Formula  Space group  Functional  Result  observed
ThNF  No. 186  HSE06  computed direct gap E_g^dir 3.32 eV; crystal density 9.28 g cm⁻³; decomposition energy ΔE_d (compound minus competing phases) 51 meV atom⁻¹  ThNF (R-3m): band gap = 3.0 eV (approximate experimental value)
Ca2LaH7  No. 156  r2SCANh  computed direct gap E_g^dir 2.51 eV; crystal density 3.00 g cm⁻³; decomposition energy ΔE_d (compound minus competing phases) 27 meV atom⁻¹  -
BaLaH5  No. 109  HSE06  computed direct gap E_g^dir 2.53 eV  -
tetragonal SnF2  -  HSE06+D3  computed direct gap E_g^dir 4.91 eV; crystal density 4.81 g cm⁻³; decomposition energy ΔE_d (compound minus competing phases) -13 meV atom⁻¹  SnF2 (monoclinic, C2/c): density = 4.85 g/cm³